Compound  Symmetry  System  experiment  Functional  Remark  Calculated Eg [eV]
SnGeSe2  -  sheet  -  GGA-PBEsol  -  0.83
Al1 B1 N2(11-20)  No. 156  4.3 Å thick film  -  GGA-PBE  -  1.84
SrCaScVO6  I-4  -  -  r²SCAN  -  1.89
As1 Ga2 In1 P2(100)  No. 44  4.0 Å thick film  -  HSE06@PBE  -  2.47
CuInTe2  P-4m2  sheet, 5 layers  bulk CuInTe2 (chalcopyrite, I-42d): band gap 0.95 eV (298 K)  HSE  -  0.89
S6 Se1 Te1 Zr4  -  free-standing 2D crystal  -  HSE  -  0.93
Mo1 Nb1 W1(100)  No. 42  6.4 Å thick film  -  DFT-LDA  -  0.00
Ge1 O12 Si4 Sn1  No. 5  -  -  WC  -  3.48
W2MoS3Se3  Cm  -  -  PBE+D3(BJ)  -  0.88
Al1 Ga3 N2 P2  No. 8  -  -  r²SCAN+D3(BJ)  -  0.72
GaTeCl  Pnnm  sheet, 2 layers  -  PBE+D3(BJ)  -  2.22
Ca1 I6 Mg2  No. 12  -  -  DFT-LDA  -  3.31
Br6 Pb1 Zr1  No. 149  free-standing 2D crystal, 2-layer slab  -  rev-vdW-DF2  -  2.63
Al1 Mg4 Sb1(11-20)  No. 166  4.7 Å thick film  -  PBEsol+D3(BJ)  -  0.40
S1 Se1 W1  No. 8  free-standing 2D crystal, 2-layer slab  S1 Se1 W1 (P3m1): optical gap 1.89 eV (film, 1 layer, 4 K, reflectance contrast and photoluminescence)  optB88-vdW  -  1.15
ilmenite-type MgSnO3  -  -  MgSnO3 (phase not stated): optical gap 3.38 eV (film, direct allowed, spray-deposited from 1:1 Mg:Sn solution, annealed at 500 C, Tauc plot)  GGA-PBE  -  2.79
In4S3  Pnnm  -  -  GGA-PBEsol  -  0.33
diamond cubic Si  Fd-3m  -  band gap 1.1 eV (diamond structure, 0 K)  HSE06@PBE  -  1.13
Al1 B1 P2  No. 12  -  -  GGA-PBEsol  -  0.00
rock-salt ScN  Fm-3m  (001) surface, 13.5 Å film  bulk ScN (Fm-3m): band gap 0.9 eV  GGA-PBE  -  0.00
Cr1 Na1 Se2  -  (11-20)-oriented film, film thickness ~8 Å, plane indexed on the ordered lattice  -  GGA-PBE  doubtful: the gap is so narrow that the bands may be crossed or inverted  0.08
rock-salt ScSb(001)  -  17.6 Å thick film  -  GGA-PBEsol  -  0.00
Al1 Ga2 N3  No. 44  -  Al1 Ga2 N3 (alloy, P63mc): band gap 4.09 eV (film, photoluminescence peak)  PBE+D3(BJ)  -  2.57
β-InSe  -  -  band gap 1.34 eV (as the energy of the lowest free exciton, at 17 K, by optical absorption, on a single crystal)  DFT-LDA  -  0.28